Calculated properties

tetragonal BiBa₄Te₂Br (space group I4/mmm), on the lattice of Sr4BiTe2Br by optB88-vdW (remark: doubtful: the gap is so narrow that the bands may be crossed or inverted) -> calculated direct gap Eg,dir 0.073 eV
Cd2Zn3SSe4 (space group R3m), -4.5% biaxial strain in the (11-20) plane, other dimensions held by HISS -> calculated direct gap Eg,dir 2.521 eV, strain energy 49.99 meV atom⁻¹, direction-averaged in-plane stress σip (positive for tension) -7.993 GPa
monoclinic Ga₂Cu₂SO₃ (space group Cm), on the lattice of Cu2In2SO3 by HSE06 -> calculated direct gap Eg,dir 1.817 eV
triclinic Tl₂SeSO₅ (space group P1), on the lattice of Cs2SeSO5 by PBEsol -> calculated direct gap Eg,dir 3.385 eV
orthorhombic WSnCu₆Se₄S₄ (space group Imm2) by LDA -> calculated direct gap Eg,dir 0.197 eV
monoclinic PoCl (space group C2/m), +1.5% biaxial strain in the (001) plane by LDA+SOC -> calculated direct gap Eg,dir 0.516 eV
tetragonal Ag₂MgSiSe₄ (space group I4̄2m), +1.5% uniaxial strain along [001] by N12-SX -> calculated direct gap Eg,dir 1.903 eV, strain energy 0.579 meV atom⁻¹, uniaxial stress σ (positive in tension) 0.524 GPa
h-BN, +3% shear strain between [0001] and [1-100] by DD-PBE0 -> calculated direct gap Eg,dir 6.757 eV [experiment: BN (hexagonal (layered), P63/mmc): smallest direct gap 6.42 eV (film, 300 K, photocurrent excitation spectroscopy)]